DFT results

## hexagonal close-packed Mg
r2SCAN results
phonon-limited in-plane resistivity ρab at 300 K: 4.394 μΩ cm
phonon-limited resistivity along the c axis at 300 K: 3.717 μΩ cm
electron-phonon coupling parameter: 0.230
electron mean free path at 300 K: 26.92 nm
measured: resistivity 4.5 μΩ cm (hcp, in the basal plane, 293 K), resistivity 3.94 μΩ cm (single crystal, along c, 300 K), electron–phonon coupling constant 0.35 (recommended thermodynamic lambda)

## Pt₂Ga₃ in P3̄m1, biaxial ε∥ = +0.75%, (0001) plane
PBEsol results
phonon-limited in-plane resistivity ρab at 300 K: 13.84 μΩ cm
phonon-limited resistivity along the c axis at 300 K: 25.15 μΩ cm
electron-phonon coupling parameter: 0.384
electron mean free path at 300 K: 11.04 nm

## phi-AgIn₂ in I4/mcm, biaxial ε∥ = +1%, (001) plane
PBEsol results
phonon-limited in-plane resistivity ρab at 300 K: 10.41 μΩ cm
phonon-limited resistivity along the c axis at 300 K: 11.12 μΩ cm
electron-phonon coupling parameter: 0.638
electron mean free path at 300 K: 9.449 nm

## WC-type MoP, +0.8% uniaxial deformation along [0001]
PBEsol results
phonon-limited in-plane resistivity ρab at 300 K: 11.67 μΩ cm
phonon-limited resistivity along the c axis at 300 K: 8.460 μΩ cm
electron-phonon coupling parameter: 0.271
electron mean free path at 300 K: 11.10 nm

## TaTi₂C₃ in P3̄m1
PBEsol results
phonon-limited in-plane resistivity ρab at 300 K: 16.09 μΩ cm
phonon-limited resistivity along the c axis at 300 K: 14.27 μΩ cm
electron-phonon coupling parameter: 0.409
electron mean free path at 300 K: 8.398 nm

## Pt₂Al₃ in P3̄m1, +0.5% uniaxial deformation along [0001]
PBEsol results
phonon-limited in-plane resistivity ρab at 300 K: 5.321 μΩ cm
phonon-limited resistivity along the c axis at 300 K: 9.510 μΩ cm
electron-phonon coupling parameter: 0.169
electron mean free path at 300 K: 29.31 nm

## MgPd₃ in I4/mmm
PBEsol results
phonon-limited in-plane resistivity ρab at 300 K: 12.07 μΩ cm
phonon-limited resistivity along the c axis at 300 K: 14.30 μΩ cm
electron-phonon coupling parameter: 0.161
electron mean free path at 300 K: 17.25 nm

## body-centered cubic Rb, biaxial ε∥ = -1.6%, (001) plane
r2SCAN results
remark: doubtful: the k-mesh, or the interpolation on it, may be too coarse
phonon-limited in-plane resistivity ρab at 300 K: 5.133 μΩ cm
phonon-limited resistivity along the c axis at 300 K: 5.126 μΩ cm
electron-phonon coupling parameter: 0.100
electron mean free path at 300 K: 52.01 nm
measured: unstrained Rb (Im-3m): resistivity 12.8 μΩ cm (polycrystal, 293 K, handbook value), resistivity 12 μΩ cm (291 K, conductivity, solid)

## L12 TiPd₃, -0.8% uniaxial deformation along [001]
PBEsol results
phonon-limited in-plane resistivity ρab at 300 K: 11.40 μΩ cm
phonon-limited resistivity along the c axis at 300 K: 12.04 μΩ cm
electron-phonon coupling parameter: 0.067
electron mean free path at 300 K: 43.99 nm

## CuRu₃ in P6̄m2, in the MoRu₃ lattice
PBEsol results
phonon-limited in-plane resistivity ρab at 300 K: 10.62 μΩ cm
phonon-limited resistivity along the c axis at 300 K: 17.41 μΩ cm
electron-phonon coupling parameter: 0.410
electron mean free path at 300 K: 6.232 nm

## InTe in Fm-3m, -2% biaxial strain in the (111) plane
PBEsol results
phonon-limited in-plane resistivity ρab at 300 K: 17.44 μΩ cm
phonon-limited resistivity along the c axis at 300 K: 15.95 μΩ cm
electron-phonon coupling parameter: 0.615
electron mean free path at 300 K: 7.045 nm
measured: unstrained InTe (cubic rocksalt, Fm-3m): electron–phonon coupling constant 0.63 (by McMillan's formula, specific heat with McMillan formula)

## Cu in Fm-3m, +1.6% biaxial strain in the (001) plane
PBEsol results
phonon-limited in-plane resistivity ρab at 300 K: 1.706 μΩ cm
phonon-limited resistivity along the c axis at 300 K: 1.726 μΩ cm
electron-phonon coupling parameter: 0.121
electron mean free path at 300 K: 39.51 nm
measured: unstrained Cu (Fm-3m): electron–phonon coupling constant 0.08 (femtosecond pump-probe reflectivity); unstrained Cu (fcc, Fm-3m): resistivity 1.72 μΩ cm (293 K), resistivity 1.71 μΩ cm (300 K)

## TaW in P4/nmm
PBEsol results
phonon-limited in-plane resistivity ρab at 300 K: 4.945 μΩ cm
phonon-limited resistivity along the c axis at 300 K: 5.527 μΩ cm
electron-phonon coupling parameter: 0.278
electron mean free path at 300 K: 14.89 nm

## TaN in P-62m, at 6 GPa
PBEsol results
phonon-limited in-plane resistivity ρab at 300 K: 9.992 μΩ cm
phonon-limited resistivity along the c axis at 300 K: 10.25 μΩ cm
electron-phonon coupling parameter: 0.110
electron mean free path at 300 K: 35.49 nm
measured: TaN (ε, P-62m) at ambient pressure: resistivity 128 μΩ cm

## body-centered cubic Ta, biaxial ε∥ = +1%, (001) plane
r2SCAN results
phonon-limited in-plane resistivity ρab at 300 K: 15.38 μΩ cm
phonon-limited resistivity along the c axis at 300 K: 14.72 μΩ cm
electron-phonon coupling parameter: 1.048
electron mean free path at 300 K: 3.233 nm
measured: unstrained Ta (Im-3m): resistivity 12.5 μΩ cm, resistivity 12.6 μΩ cm (273 K), electron–phonon coupling constant 0.68 (tunnelling)

## AlB2-type ZrB₂
r2SCAN results
phonon-limited in-plane resistivity ρab at 300 K: 4.854 μΩ cm
phonon-limited resistivity along the c axis at 300 K: 5.952 μΩ cm
electron-phonon coupling parameter: 0.126
electron mean free path at 300 K: 47.29 nm
measured: resistivity 9.2 μΩ cm (AlB2 type, 293 K), resistivity 9.2 μΩ cm (298 K)